Formula, Space group, Case, Theory, Remark, Result, expt.
CaMgRh2N2, P4/mmm, -, SG4, -, density of states within about 0.2 eV of the Fermi level 0.469 states/eV per atom, -
tetragonal V2Ag3Zn, #123, -, PBEsol+SOC, not the ground state; doubtful, density of states within about 0.2 eV of the Fermi level 1.131 states/eV per atom, -
trigonal Ca3N2, #164, +2.4% biaxial strain in the (10-10) plane, HSE06, -, lattice constant c 6.790 Å; density 2.799 g/cm³; mean distance to the nearest neighbour 2.381 Å; shortest distance from Ca to its first shell of neighbours 2.323 Å; longest distance from Ca to its first shell of neighbours 2.819 Å; strain normal to the (10-10) plane -2.577 %, unstrained Ca3N2 (γ): density 2.63 g/cm³ (X-ray)
Cu3InSb2, I4/mmm, -, TM, -, volume 19 Å³ per atom, -
AsNO, P32, -, PBEsol, -, lowest optical phonon at the zone centre (negative if imaginary) 130.0 cm⁻¹; mean lattice thermal conductivity at 300 K 8.391 W/(m K); lattice thermal conductivity across the c axis at 300 K 6.204 W/(m K); lattice thermal conductivity along the c axis at 300 K 12.77 W/(m K); mean lattice thermal conductivity at 300 K with a single isotope of each element 8.394 W/(m K), -
In4GaP4Sb, Imm2, at 4.5 GPa, HSE06, -, calculated smallest direct gap 1.093 eV, -
monoclinic In2O3, #12, -, SevenNet-0+D3(BJ) (machine-learned potential), -, volume 13 Å³ per atom, In2O3 (R-3c): volume 12.61 Å³/atom (diffraction)
cubic ZnAg3, #221, -, r2SCAN, -, volume 16 Å³ per atom, -
rhombohedral Nb2InC, #166, -, PBEsol+DMFT, -, calculated band gap 0.0 eV, "Nb2InC (P63/mmc): band gap 0 eV (a metal, no gap)"
rhombohedral Al4AsSb3, #160, -, HSE06, -, elastic constant C13 30.76 GPa; elastic constant C33 120.2 GPa; elastic constant C44 30.85 GPa; Poisson's ratio (Hill average) 0.256; Vickers hardness (empirical estimate) 5.234 GPa; longitudinal speed of sound in a polycrystal 5.075 km/s, -
tetragonal Mg4ZnGa, #123, -, PBEsol, -, bulk modulus 44 GPa, -
monoclinic BeMg3Te3S, #8, -, SCAN, -, calculated smallest direct gap 2.516 eV, -
B8 AlAs, -, +1.2% biaxial strain in the (0001) plane, PET-MAD-S 1.6 (machine-learned potential), -, lowest optical phonon at the zone centre (negative if imaginary) 155.7 cm⁻¹, -
cubic FeMo2Mn, #216, -, MACE-MPA-0 (machine-learned potential), without LO-TO splitting, top optical phonon 221 cm⁻¹, -
β-Si3N4, #176, -, MACE-MPA-0 (machine-learned potential), -, volume 11 Å³ per atom, "volume 10.40 Å³/atom (295 K, diffraction)"
orthorhombic BaZn2SiGe, #44, on the lattice of BaZn2AlGe, HSE06, -, density of states within about 0.2 eV of the Fermi level 0.155 states/eV per atom, -
tetragonal Rb2PtF4Cl2, #139, -, PET-MAD-S 1.6 (machine-learned potential), -, bulk modulus 19 GPa, -
trigonal Li3YSc2S3Te3, #157, -, HISS, -, volume 25 Å³ per atom, -
monoclinic InCdAs2, #10, -, r2SCAN, -, mean distance from the Cd site to its 6 nearest neighbours 2.915 Å, -
wurtzite ZnSe, P63mc, +1% uniaxial strain along [11-20], PBEsol+U, -, static permittivity 10, "unstrained ZnSe (cubic, F-43m): static permittivity 9.1 (300 K)"
orthorhombic BaPdSi3, #42, -, PBEsol, -, density of states within about 0.4 eV of the Fermi level 0.339 states/eV per atom, -
tetragonal Cd2Hg3Te5, #119, -, PBEsol, -, shear modulus (Hill average) 14.03 GPa; Young's modulus (Hill average) 37.85 GPa; elastic constant C11 64.94 GPa; elastic constant C12 24.38 GPa; elastic constant C13 36.08 GPa; elastic constant C33 51.93 GPa, -
CsK3Cl4, Cmmm, -, PET-OMAD-S (machine-learned potential), -, bulk modulus 16 GPa, -
HgBe4S5, I-4m2, -, PET-MAD-S 1.6+D3(BJ) (machine-learned potential), -, volume 16 Å³ per atom, -
hexagonal LuHBrI, #186, -, r²SCAN+rVV10, -, mean electron mass 0.70 electron masses, -
SnSi5C6, Pmm2, -, GFN1-xTB (tight binding), -, volume 12 Å³ per atom, -
monoclinic Mg4Zn2S4TeSe, #8, -, r2SCAN, -, energy of formation -1.3 eV per atom, -
rhombohedral PtCoO2, #166, "+2.4% biaxial strain in the (0001) plane, other dimensions held", r2SCAN, -, lowest optical phonon at the zone centre (negative if imaginary) 160.9 cm⁻¹, -
cubic ZnTiF6, #225, -, r2SCAN, -, volume 15 Å³ per atom, -
tetragonal Hf2ZrRh, #123, -, r2SCAN, without LO-TO splitting, top optical phonon 185 cm⁻¹, -
BaPbTe2, R-3m, -, rSCAN, -, hole mass (harmonic mean over directions) 0.413 m_e, -
monoclinic Bi3SbS3Te3, #6, -, rVV10, -, lowest optical phonon at the zone centre (negative if imaginary) -41.32 cm⁻¹, -